DFT-HSE06 run on MoS2Se2W in #187 finished: calculated least direct gap = 1.46 eV [experiment: MoS2Se2W (alloy, P63/mmc): optical gap = 1.74 eV (nanostructure, UV-Vis absorbance)]
DFT-HSE06 run on Na2O5PbSr2 in #5 finished: calculated least direct gap = 2.84 eV
DFT-HSE06 run on CuTe2Y in #186 finished: calculated least direct gap = 1.91 eV
r2SCAN+U run on CaF6U in #38 finished: calculated least direct gap = 1.92 eV
DFT-HSE06 run on LaOBr (lanthanum oxybromide) in #129 finished: calculated least direct gap = 5.23 eV [experiment: optical gap = 5.35 eV (powder, diffuse reflectance edge)]
DFT-HSE06 run on ZnTe in F-43m finished: calculated least direct gap = 2.32 eV, calculated band gap with spin-orbit coupling = 2.01 eV [experiment: band gap = 2.26 eV (cubic, 300 K), band gap = 2.3 eV (300 K)]
DFT-HSE06 run on MoO3·H2O in #14 finished: calculated least direct gap = 3.01 eV
DFT-HSE06 run on Ca2O10RbSb3 in #123 finished: calculated least direct gap = 1.79 eV, density = 5.05 g/cm³
DFT-HSE06 run on I6PbPt in #149 finished: calculated least direct gap = 1.48 eV
DFT-HSE06 run on BeCN2 in #119 finished: calculated least direct gap = 5.61 eV, density = 2.15 g/cm³, energy above competing phases = 90 meV/atom
DFT-HSE06 run on AlLiMgO3 in #12 finished: calculated least direct gap = 7.72 eV, density = 3.51 g/cm³, energy above competing phases = 15 meV/atom
DFT-HSE06 run on CsKSnF4 in Pnma finished: calculated least direct gap = 2.50 eV